WC predicts that NbW2Ta (P4mm) (remark: doubtful: it includes the strain energy of another functional's geometry) has a ΔE_f of -0.07 eV/atom.
PBEsol predicts that trigonal WTeMoO9 (P-3m1, no. 164) (P-3m1 order with 100% unlike pairs) has a cell volume per atom of 13.5 A^3/atom.
PBEsol predicts that rhombohedral Pb3ZnTe4 (R-3m, no. 166) (at 6 GPa) (remark: doubtful) has an electronic DOS in a window of about ±0.2 eV centered on the Fermi energy of 0.101 states/eV per atom.
PBE gives GaBNP (P3m1) (at 5 GPa) a lattice parameter along the a axis of 3.175 angstrom, a c of 5.345 angstrom, a volumetric mass density of 4.467 g/cm³, an avg. NN distance r_NN of 1.772 angstrom, a shortest B nearest-neighbour distance of 1.575 angstrom and a maximum first-shell B–neighbour separation r_max of 1.575 angstrom.
r2SCAN+D3(BJ) predicts that Mo2SSe2Te (P21/m) (+1.2% biaxial strain in the (001) plane) has a m_h* (harmonic average over directions) of 0.998 mₑ, an E_strain of 3.679 meV atom⁻¹ and an avg. in-plane stress (+ = tension) of 2.365 GPa.
GFN1-xTB (tight binding) predicts that cubic aluminum phosphide (-0.75% uniaxial strain along [001]) has an E_strain of 0.249 meV atom⁻¹ and a longitudinal stress in uniaxial tension (+) or compression (−) of -0.510 GPa.
r2SCAN+D4 predicts that trigonal Ga4TeSe2S (P3m1, no. 156) has an elastic stiffness constant C13 of 9.41 GPa, an elastic stiffness constant C33 of 29.66 GPa and an elastic stiffness constant C44 of 8.40 GPa.
PBE gives Al2InN3 (Cmc21) (-1.5% biaxial strain in the (001) plane) a maximum first-shell N–neighbour separation r_max of 1.914 angstrom and a strain along the (001) plane normal of 0.870 %.
When Cu (Fm-3m) is measured, the volume is 11.81 Å³/atom (diffraction). r²SCAN predicts that hcp copper has a cell volume per atom of 11.5 A^3/atom.
rev-vdW-DF2 predicts that SnO (Fm-3m) has an E − E(Cmce, form 1) of 308.4 meV atom⁻¹.
r²SCAN predicts that an isolated sheet of GeSSe (-1.2% uniaxial strain in its plane, at right angles to a shortest lattice vector) (remark: doubtful) has an ionization potential of 5.88 eV.
MS2 predicts that orthorhombic TiPb2NbO6 (Pmm2, no. 25) has a computed band gap E_g of 0.00 eV.
Experimentally, ZnTe (F-43m) has a band gap of 2.25 eV (sphalerite, at Γ). GW (G₀W₀@LDA) predicts that zinc blende ZnTe has a computed band gap E_g of 1.94 eV.
r²SCAN gives orthorhombic CdZn2Te3 (C2221, no. 20) (+2.25% biaxial strain in the (100) plane) a computed minimum direct energy gap of 1.343 eV.
r2SCAN+rVV10 gives hexagonal Hf2N2S (P63/mmc, no. 194) (-4.5% biaxial strain in the (0001) plane) a computed minimum direct energy gap of 2.789 eV.
HSE06@PBE gives AlB5N6 (Amm2) a computed band gap E_g of 4.66 eV.